{"compound": "BaPb3", "space_group": "R-3m", "system": "(0001) surface, 5.7 Å film", "method": "optB88-vdW", "theoretical band gap [eV]": 0.00, "experimental value": "bulk BaPb3 (R-3m): band gap = 0 eV (a metal, no gap)"}
{"compound": "Pd₂Sn₃ (0001) surface", "space_group": "#194", "system": "6.5 Å thick", "method": "HSE06", "theoretical band gap [eV]": 0.00}
{"compound": "AuSnAs", "space_group": "P3m1", "method": "optB88-vdW", "theoretical band gap [eV]": 0.00}
{"compound": "LaRhSn₂ (100) surface", "space_group": "#63", "system": "11.3 Å thick", "method": "HSE12s", "theoretical band gap [eV]": 0.00}
{"compound": "Hf₆In₂N (101̄0) surface", "space_group": "#164", "system": "10.8 Å thick", "method": "HISS", "theoretical band gap [eV]": 0.00}
{"compound": "NaLiTe", "space_group": "P4/nmm", "system": "(100) surface, 13.4 Å film", "method": "r2SCAN+rVV10", "theoretical band gap [eV]": 2.49}
{"compound": "KNaGe2As2", "space_group": "P3m1", "system": "(11-20) surface, 5.7 Å film", "method": "HSE03", "theoretical band gap [eV]": 1.17}
{"compound": "Mg₂Pd₄In₃ (112̄0) surface", "space_group": "#164", "system": "9.1 Å thick", "method": "HSE06", "theoretical band gap [eV]": 0.00}